Compound & Symmetry & System & Functional & Result & experiment \\
\hline
ordered Zr$_{0.5}$Ti$_{0.5}$O$_{2}$ & P2$_{1}$, No. 4 & - & DFT (PBE) & calculated maximum gap around the Fermi energy 2.589 eV; calculated energy gap between occupied and unoccupied states 2.589 eV & Zr0.5Ti0.5O2 (alloy, Pbcn): band gap 3.65 eV (diffuse reflectance at room temperature) \\
beta-silicon nitride & - & C-for-N substitution (site 2 of 2), C doping level: 12.5% & r2SCAN meta-GGA & calculated maximum gap around the Fermi energy 2.601 eV; calculated energy gap between occupied and unoccupied states 0.000 eV & undoped Si3N4 (amorphous): band gap 5.0 eV (298 K) \\
Li$_{2}$TaNbO$_{6}$ & R3, No. 146 & Mo-for-Nb substitution, substitution level 1/4 & DFT (PBEsol) & calculated maximum gap around the Fermi energy 2.473 eV; calculated energy gap between occupied and unoccupied states 0.000 eV & - \\
2H-tungsten diselenide & - & - & DFT (PBE) & calculated maximum gap around the Fermi energy 0.872 eV; calculated energy gap between occupied and unoccupied states 0.872 eV & band gap 1.2 eV (2H) \\
ordered MgTe$_{0.5}$S$_{0.5}$ & P-4m2, No. 115 & - & HSE06 hybrid DFT & calculated maximum gap around the Fermi energy 2.463 eV; calculated energy gap between occupied and unoccupied states 2.463 eV & - \\
schiavinatoite (BNbO$_{4}$) & - & neutral B monovacancy, calculated in a cell of 36 atoms & HSE06 hybrid DFT & calculated maximum gap around the Fermi energy 2.381 eV; calculated energy gap between occupied and unoccupied states 0.000 eV; net magnetic moment of the simulation cell (spin only) 2.999 μ_B; largest atomic spin magnetic moment 0.574 μ_B & - \\
ordered W$_{0.5}$Mo$_{0.5}$O$_{3}$ & Amm2, No. 38 & - & HSE06@PBE & calculated maximum gap around the Fermi energy 1.821 eV; calculated energy gap between occupied and unoccupied states 1.821 eV & - \\
cadmium thioaluminate & I4$_{1}$/amd, No. 141 & In-for-Al substitution, substitution level 1/8 & rSCAN & calculated maximum gap around the Fermi energy 2.564 eV; calculated energy gap between occupied and unoccupied states 2.564 eV & undoped CdAl2S4 (I-4): band gap 3.82 eV (single crystal, 295 K, transmittance and reflectance) \\
Mg$_{2}$GeSiN$_{4}$ & Pc, No. 7 & C-for-N substitution (site 2 of 4), substitution level 1/16 & HSEsol & calculated maximum gap around the Fermi energy 2.394 eV; calculated energy gap between occupied and unoccupied states 1.774 eV; net magnetic moment of the simulation cell (spin only) 1 μ_B; largest atomic spin magnetic moment 0.360 μ_B & - \\
molybdenum sulfide selenide & P-3m1, No. 164 & - & HSE06 hybrid DFT & calculated maximum gap around the Fermi energy 1.171 eV; calculated energy gap between occupied and unoccupied states 1.171 eV & MoSeS (P3m1): optical gap 1.68 eV (film, 1 layer, photoluminescence) \\
calcium orthostannate & Pbam, No. 55 & - & r2SCAN meta-GGA & calculated maximum gap around the Fermi energy 3.522 eV; calculated energy gap between occupied and unoccupied states 3.522 eV & band gap 5.05 eV \\
ordered Sc$_{0.8}$In$_{0.2}$N & C2/m, No. 12 & - & AM05 & calculated maximum gap around the Fermi energy 0.657 eV; calculated energy gap between occupied and unoccupied states 0.657 eV & - \\